Simulation summary

[r²SCAN+D3(BJ)] trigonal BaGe2 [P-3m1, no. 164]: cell volume per atom = 27.4 Å3/atom [lab value: BaGe2 (I41/amd): volume = 27.76 Å³/atom (diffraction)]
[BLYP] Al2BSb3 [P3m1]: DOS near E_F (about ±0.2 eV) = 0.044 states/eV per atom
[DFT-LDA] rutile SnO2 [P42/mnm], at 3 GPa: cell volume per atom = 11.7 Å3/atom [lab value: SnO2 (P42/mnm) at ambient pressure: volume = 11.91 Å³/atom (diffraction)]
[BLYP] rock-salt ScSb [Fm-3m]: calculated E_g = 0.00 eV
[DFT (PBEsol)] CsCl-type SiRu [Pm-3m]: Voigt-Reuss-Hill Poisson ratio ν_VRH = 0.311, longitudinal wave velocity of the polycrystalline aggregate = 7.098 km/s, aggregate shear-wave velocity V_S = 3.717 km/s, Debye temperature from elastic wave velocities = 535.8 K
[HSE06@PBE] tetragonal O6Sr2TaY [I4/m, no. 87]: calculated E_g = 5.76 eV [lab value: O6Sr2TaY (P21/c): band gap = 4.7 eV (powder, diffuse reflectance)]
[WC] tetragonal ordered Ti0.25Zr0.75N [P4/mmm, no. 123]: DOS near E_F (about ±0.2 eV) = 0.359 states/eV per atom
[DFT (PBEsol)] cubic BaCl2: unit-cell edge length a = 7.242 Å, theoretical density = 3.641 g/cm^3, mean nearest-neighbour (NN) spacing = 3.136 Å, shortest Cl nearest-neighbour distance = 3.136 Å, longest Cl bond length in the first coordination shell = 3.136 Å [lab value: a = 7.34 Å (fluorite); BaCl2 (α, Pnma): density = 3.856 g/cm³]